Computed values

MnHgPI [P3m1] by GGA-PBEsol (remark: doubtful: it includes the strain energy of another functional's geometry) -> enthalpy of formation -0.01 eV per atom
ordered Hf0.5Zr0.5O2 [Pmmn], biaxially strained by -2% in the (001) plane by GGA-PBEsol -> ε(0) 36.9; vs experiment: Hf0.5Zr0.5O2 (alloy, mixed orthorhombic/tetragonal): static permittivity 61 (298 K, 10 nm ALD film, oxygen-deficient (0.1 s ozone dose), 1 kHz, zero bias, small-signal capacitance)
Cr2MnSb3 [P-3m1] by GGA-PBEsol (remark: doubtful) -> net magnetization 1.35 μB per atom
RuCoNiSi6 [Imm2], under 16 GPa by GGA-PBEsol -> largest Ni–ligand distance in the first coordination shell 2.289 Å, relative change in volume ΔV/V_0 -7.052 %
WIrO4 [Cmmm], uniaxial [010] strain of -2.4% by GGA-PBE -> calculated E_gap 0.00 eV
titania (TiO2) [P6_222] by HSE03 -> calculated lowest direct bandgap 4.898 eV; vs experiment: TiO2 (anatase, I41/amd): smallest direct gap 3.5 eV
TaHf5C4Si2 [P-3m1] by LAK (remark: doubtful: it includes the strain energy of another functional's geometry) -> enthalpy of formation -0.82 eV per atom
NbZr2CN2 [P3m1] by PET-OMat-S (machine-learned potential) -> C44 164.7 GPa, Poisson's ratio from the Hill-averaged bulk and shear moduli 0.261, polycrystalline longitudinal sound velocity 7.678 km/s, polycrystalline transverse sound velocity 4.368 km/s, Debye temperature from elastic constants 631.8 K
Ba3Ti2ZrO9 [Cmmm], biaxially strained by -0.8% in the (001) plane by r²SCAN -> cell length a 5.695 Å, b-axis lattice constant 17.08 Å, unit cell dimension c 4.111 Å, ρ 6.171 g/cm^3, average nearest-neighbor distance 2.150 Å, shortest Ti–X distance (X in the first shell) 1.948 Å
Ga8Se7S [Cm], +2.25% shear strain between [100] and [010] by GLLB-SC -> calculated lowest direct bandgap 1.586 eV
ordered Cd0.5Zn0.5Se [P3m1] by PET-OMat-S (machine-learned potential) -> enthalpy of formation -0.64 eV per atom
Nb2AlC MAX phase [P63/mmc], -1% biaxial strain in the (11-20) plane by GGA-PBE -> cell length a 3.099 Å, unit cell dimension c 13.79 Å, ρ 6.454 g/cm^3, average nearest-neighbor distance 2.341 Å, shortest Al–X distance (X in the first shell) 2.851 Å, largest Al–ligand distance in the first coordination shell 3.139 Å; vs experiment: unstrained Nb2AlC (P63/mmc): a = 3.107, c = 13.888 Å (X-ray diffraction), density 6.34 g/cm³ (polycrystal)